Calculated properties

When Ti4WRh3 (space group P4/mmm) is calculated with TM, the density of states N(E) averaged over approximately EF ± 0.4 eV is 0.919 states/eV per atom.
When a neutral Pd vacancy defect (8-fold site) in Sc2ZrPd3 (space group P4/mmm) (supercell of 24 atoms) is calculated with r2SCAN+D3(BJ), the density of states N(E) averaged over approximately EF ± 0.4 eV is 0.904 states/eV per atom.
When substitutional Hf on the W site (site 2 of 7) in W13Cr3 (space group Amm2) (1 out of 26) is calculated with DFT (r2SCAN), the density of states N(E) averaged over approximately EF ± 0.4 eV is 0.467 states/eV per atom.
When substitutional Cl on the O site (3-fold site) in BaV3O8 (space group R-3) (1 out of 24) is calculated with AM05, the density of states N(E) averaged over approximately EF ± 0.4 eV is 0.316 states/eV per atom, the spin polarization around the Fermi energy is 90.65 %, the net magnetic moment of the simulation cell (spin only) is 4 Bohr magnetons and the highest spin moment of any atom is 1.132 Bohr magnetons.
We ran HISS+SOC on a neutral Be-on-W antisite in Be12W (space group I4/mmm) (52-atom cell) and found that its density of states N(E) averaged over approximately EF ± 0.4 eV is 0.105 states/eV per atom.
We ran r2SCAN-L on a neutral Au vacancy defect in LaAu2Zn2 (space group I4/mmm) (supercell of 25 atoms) and found that its density of states N(E) averaged over approximately EF ± 0.4 eV is 0.581 states/eV per atom.
When ZrCu6Ga6 (space group Immm) is calculated with DFT (r2SCAN), the density of states N(E) averaged over approximately EF ± 0.4 eV is 0.237 states/eV per atom.
We ran DFT (r2SCAN) on a neutral Si-on-Pd antisite in Ba2Pd6SiP (space group R-3m) (30-atom cell) and found that its density of states N(E) averaged over approximately EF ± 0.4 eV is 0.350 states/eV per atom.
When neutral antisite P on the Se sublattice (site 1 of 2) in Sc4PSe2S (space group P2/m) (supercell of 32 atoms) is calculated with hybrid DFT (HSE06), the density of states N(E) averaged over approximately EF ± 0.4 eV is 0.355 states/eV per atom.
When HfCoSi (space group Pnma) is calculated with DFT (LDA), the density of states N(E) averaged over approximately EF ± 0.4 eV is 0.690 states/eV per atom.
We ran r2SCAN+SOC on substitutional Tl on the Al site (12-fold site) in Sr3Al11 (space group C2/m) (1 out of 22) and found that its density of states N(E) averaged over approximately EF ± 0.4 eV is 0.359 states/eV per atom.
When a neutral Ga vacancy defect (4-fold site) in La2Ir4CuGa3 (space group P-4m2) (supercell of 30 atoms) is calculated with SG4, the density of states N(E) averaged over approximately EF ± 0.4 eV is 0.531 states/eV per atom.
When MgYAl (space group P31m) is calculated with SCAN+rVV10, the density of states N(E) averaged over approximately EF ± 0.4 eV is 0.334 states/eV per atom.
When a neutral Pt vacancy (site 3 of 3) in Pt5AgZn6 (space group Cmmm) (36-atom cell) is calculated with BEEF-vdW, the density of states N(E) averaged over approximately EF ± 0.4 eV is 0.234 states/eV per atom.
We ran DFT (r2SCAN) on ErPd2Si2 (space group I4/mmm) and found that its density of states N(E) averaged over approximately EF ± 0.4 eV is 0.924 states/eV per atom, its spin polarization around the Fermi energy is -50.12 % and its highest spin moment of any atom is 2.873 Bohr magnetons. In experiments on it, the ordered moment is 8.2 μB (for Er, 166Er Mössbauer hyperfine field).
When Ga substituting for In in Np2Pd2In (space group P4/mbm) (1 in 6) is calculated with hybrid DFT (HSE06) (remark: not the ground state; doubtful: the cells may be in different spin or electronic states, so their differences needn't come from the stated change), the density of states N(E) averaged over approximately EF ± 0.4 eV is 0.493 states/eV per atom, the spin polarization around the Fermi energy is 8.94 % and the net magnetic moment of the simulation cell (spin only) is 49 Bohr magnetons.
We ran HISS on substitutional Ni on the Si site in Hf3Si2 (space group P4/mbm) (1 out of 12) and found that its density of states N(E) averaged over approximately EF ± 0.4 eV is 0.506 states/eV per atom.
We ran DFT (PBEsol) on substitutional Mn on the Cu site in ZrCuGa (space group Pnma) (1 out of 8) and found that its density of states N(E) averaged over approximately EF ± 0.4 eV is 0.692 states/eV per atom, its spin polarization around the Fermi energy is 1.99 % and its highest spin moment of any atom is 1.864 Bohr magnetons.
We ran BEEF-vdW on a neutral Nb vacancy defect in NbRu2Fe (space group P4/mmm) (supercell of 32 atoms) and found that its density of states N(E) averaged over approximately EF ± 0.4 eV is 0.791 states/eV per atom, its spin polarization around the Fermi energy is -10.69 %, its net magnetic moment of the simulation cell (spin only) is 34.42 Bohr magnetons and its highest spin moment of any atom is 3.152 Bohr magnetons.
When a neutral Au vacancy in Ni2AuSn2 (space group P3m1) (30-atom cell) is calculated with HSEsol, the density of states N(E) averaged over approximately EF ± 0.4 eV is 0.313 states/eV per atom.
We ran WC on Nb2CoAl3 (space group P63/mmc) and found that its density of states N(E) averaged over approximately EF ± 0.4 eV is 0.693 states/eV per atom.
When Mn2Ga (space group Fmmm) is calculated with DFT (PBEsol), the density of states N(E) averaged over approximately EF ± 0.4 eV is 0.934 states/eV per atom, the spin polarization around the Fermi energy is 21.92 % and the highest spin moment of any atom is 2.391 Bohr magnetons.
We ran HISS on LaPd2O4 (space group I41/a) and found that its density of states N(E) averaged over approximately EF ± 0.4 eV is 0.168 states/eV per atom.
We ran BEEF-vdW on FePtPd2 (space group P4/mmm) and found that its density of states N(E) averaged over approximately EF ± 0.4 eV is 1.026 states/eV per atom, its spin polarization around the Fermi energy is -47.09 % and its highest spin moment of any atom is 3.200 Bohr magnetons.
We ran DFT (PBEsol) on P substituting for Te in Sc2Pd8Te (space group P4/mmm) (1 in 4) and found that its density of states N(E) averaged over approximately EF ± 0.4 eV is 0.279 states/eV per atom.
We ran DFT (PBEsol) on substitutional Mn on the Ru site in Ba3SrRu2O9 (space group P-3m1) (1 out of 6) (remark: doubtful) and found that its density of states N(E) averaged over approximately EF ± 0.4 eV is 0.332 states/eV per atom, its spin polarization around the Fermi energy is 33.92 %, its net magnetic moment of the simulation cell (spin only) is 5.07 Bohr magnetons and its highest spin moment of any atom is 2.279 Bohr magnetons.
When a neutral Cr-on-Sc antisite in Sc2IrCrO8 (space group Cmmm) (24-atom cell) is calculated with r2SCAN-L (remark: doubtful), the density of states N(E) averaged over approximately EF ± 0.4 eV is 0.455 states/eV per atom, the spin polarization around the Fermi energy is 41.78 %, the net magnetic moment of the simulation cell (spin only) is 5.021 Bohr magnetons and the highest spin moment of any atom is 2.076 Bohr magnetons.
When neutral antisite Au on the In sublattice (11-fold site) in BaAu4In6 (space group P-6m2) (supercell of 33 atoms) is calculated with hybrid DFT (HSE06), the density of states N(E) averaged over approximately EF ± 0.4 eV is 0.329 states/eV per atom.
When substitutional Mo on the Hf site (next to 3 C and 3 N) in Hf2ZrC2N (space group P3m1) (1 out of 8) is calculated with DFT (LDA), the density of states N(E) averaged over approximately EF ± 0.4 eV is 0.258 states/eV per atom.
When the neutral Li interstitial in Mn2CrGeS6 (space group R3) (supercell of 30 atoms) is calculated with hybrid DFT (HSE06), the density of states N(E) averaged over approximately EF ± 0.4 eV is 0.265 states/eV per atom, the spin polarization around the Fermi energy is 33.07 %, the net magnetic moment of the simulation cell (spin only) is 33.38 Bohr magnetons and the highest spin moment of any atom is 4.278 Bohr magnetons.
When La8SnBi3Te4 (space group R-3m) is calculated with HSEsol, the density of states N(E) averaged over approximately EF ± 0.4 eV is 0.332 states/eV per atom.
We ran r2SCAN-L on Pd2Si (space group P31m) and found that its density of states N(E) averaged over approximately EF ± 0.4 eV is 0.231 states/eV per atom.